Calculated properties

ZnW₂Ti₃(110) slab (P4/mmm), 9.0 Å thick / HSEsol / computed energy band gap: 0.00 eV
B4C2SeS (I-4) / LDA / computed energy band gap: 0.88 eV
Ca2Pt2Ge (Fdd2), (100) surface, 7.3 Å film / PBEsol / computed energy band gap: 0.00 eV
Ga₃CoHf₃(001) slab (C2/m), 12.4 Å thick / BEEF-vdW / computed energy band gap: 0.00 eV
PtAs (P63/mmc), (10-10) surface, 6.7 Å film / r2SCAN+D3(BJ) / computed energy band gap: 0.00 eV
CuRbFCl₂(100) slab (I4/mcm), 10.9 Å thick / LDA / computed energy band gap: 0.00 eV
NiIr₂O₆(001) slab (P4₂/mnm), 4.6 Å thick / PBEsol (remark: doubtful) / computed energy band gap: 0.00 eV
FeMg₂BaH₈(101̄0) slab (P3̄m1), 7.8 Å thick / r2SCAN / computed energy band gap: 2.02 eV
NbAlO₄ (P2₁2₁2) / HSE06 / computed energy band gap: 3.87 eV
AlPbO₃ (Pm3̄m) / r2SCAN-L / computed energy band gap: 0.00 eV
PdAg3 (P63/mmc), (0001) surface, 11.6 Å film / r2SCAN+D3(BJ) / computed energy band gap: 0.00 eV
AuAl8 (I4/mmm), (001) surface, 4.0 Å film / HSE03 / computed energy band gap: 0.00 eV
Au₃CuRb₄O₈ (Cm) / PBEsol+U+D3(BJ) / computed energy band gap: 0.75 eV
ilmenite-type ZnSiO3 (R-3), (11-20) surface, 9.5 Å film / HSE06 / computed energy band gap: 4.76 eV
BiZrHfSb (P3̄m1) / BEEF-vdW / computed energy band gap: 0.00 eV
Sn₂Ga₃RhY₃(101̄0) slab (P6̄2m), 6.2 Å thick / HSE06 / computed energy band gap: 0.00 eV
Hg₂SeTe (Pmn2₁) / HSE06 / computed energy band gap: 0.00 eV
HgCdS₂(100) slab (P4̄m2), 10.4 Å thick / HSE06 / computed energy band gap: 1.80 eV
InY₈Se₄(101) slab (I4/m), 11.3 Å thick / r2SCAN / computed energy band gap: 0.00 eV
TeO₂ (Pmc2₁) / rev-vdW-DF2 / computed energy band gap: 2.86 eV [experimental value: TeO2 (P41212): band gap = 3.58 eV (powder, 295 K, diffuse reflectance)]
BiAu₂BaSb(100) slab (P4/nmm), 7.4 Å thick / r2SCAN / computed energy band gap: 0.00 eV
Cu₅Ni₄(110) slab (I4/mmm), 10.5 Å thick / HSE06 / computed energy band gap: 0.00 eV
Mo₅WTa₄(110) slab (P4/mmm), 9.0 Å thick / HSE06 / computed energy band gap: 0.00 eV
ZnLuPO (C2/m) / PBEsol / computed energy band gap: 0.92 eV
ScSeS(100) slab (P1̄), 7.4 Å thick / HSE12 / computed energy band gap: 1.74 eV
HgAgLiBr₄ (I4̄) / HSE06 / computed energy band gap: 3.02 eV
Ni₂Co₃Rh (Pm) / r2SCAN+rVV10 / computed energy band gap: 0.00 eV
LaNiCu2 (P-1), (001) surface, 18.0 Å film / HSE06 / computed energy band gap: 0.00 eV
AlGa₃BAs₅(010) slab (Cm), 7.7 Å thick / r2SCAN+D3(BJ) / computed energy band gap: 1.07 eV
orthorhombic Cu₂BaSe₂(001) slab, 16.0 Å thick / HSE12s / computed energy band gap: 1.71 eV [experimental value: bulk Cu2BaSe2 (Pnma): band gap = 1.63 eV (diffuse reflectance)]
AlGa₄P₄Sb (Cm) / PBEsol / computed energy band gap: 0.71 eV
CoScGe(101̄0) slab (P6̄2m), 5.5 Å thick / HSE12s / computed energy band gap: 0.00 eV